Simulation summary

Er$_2$FeSi$_2$ (space group No. 12) was studied in r²SCAN, where its modulus of rigidity equals 72 GPa and its Young's modulus (Y) equals 174 GPa.

Within r²SCAN+rVV10, InMo$_6$Se$_4$S$_4$ (space group No. 1) is found to have a K$_0$ of 69 GPa.

Within r²SCAN, Fe$_8$Pt (space group No. 139) is found to have a V/N of 12.2 A^3/atom.

Within r²SCAN, Ag$_2$HgGeS$_4$ (space group No. 7) is found to have a theoretical density of 5.53 g/cm3, an energy relative to the most stable decomposition products of -9 meV/atom and an energy of cohesion of 3.04 eV per atom. Measurements on Ag2HgGeS4 (orthorhombic) find a density of 5.629 g/cm³ (X-ray density).

Zn$_\text{i}$ in zincblende gallium(III) arsenide was studied in the study of a defect in DD-RSH-CAM (with r²SCAN's lattice and size correction), where its donor level below the CBM (DD-RSH-CAM) equals 0.12 eV and its DD-RSH-CAM energy separation between the deepest defect level and the nearer of the VBM and CBM equals 0.43 eV.

Within r²SCAN, D0a NbPt$_3$ (010) (remark: on (010), O next to Nb, H to Pt) is found to have a r2SCAN energy of H$_2$O fragments coadsorbed on neighboring sites of -1.51 eV.

Ti$_\text{Zr}$ in ZrOSe (space group No. 198) was studied in the study of a defect (r²SCAN, against HSE06's band edges), where its defect formation energy E$_f$ (E$_F$ at midgap, most favorable chemical potentials) equals 0.91 eV.

PbTb4Te3 (space group Pm-3m) was studied in r²SCAN+rVV10, where its enthalpy of formation equals -1.43 eV per atom.

Within r²SCAN+rVV10, NiPtF$_6$ (space group No. 148) is found to have a V/N of 11.5 A^3/atom. Measurements on it find a volume of 12.00 Å³/atom (diffraction).

Within r²SCAN, Zr$_2$Ag (space group No. 139) is found to have a magnetic moment of 0.00 Bohr magnetons per atom.

HfW$_{31}$ (space group No. 225) was studied in r²SCAN, where its magnetic moment equals 0.00 Bohr magnetons per atom.

Within r²SCAN, LiInSiO4 (space group Pnma) is found to have a theoretical density of 4.60 g/cm3, an energy relative to the most stable decomposition products of -10 meV/atom and an energy of cohesion of 5.36 eV per atom.

InIrO$_4$ (space group No. 65) was studied in GGA-PBEsol, where its maximum local magnetic moment equals 0.46 Bohr magnetons, its magnetisation μ$_{0M}$ equals 0.00 T, its magnitude of the spin polarization at the Fermi level equals 0.00 % and its energy gain of the FM state over the most stable alternative spin configuration equals -33 meV per magnetic atom.

LuPt$_2$Si (110) (space group No. 62) was studied in r²SCAN, where its E$_{surf}$ equals 1.56 J m-2.

Within r²SCAN, Zr$_3$PdC (space group No. 63) is found to have a K$_0$ of 149 GPa.

Within r²SCAN, BaSr$_2$PbF$_8$ (112) (space group No. 139) is found to have a valence band maximum below the vacuum level of 6.82 eV.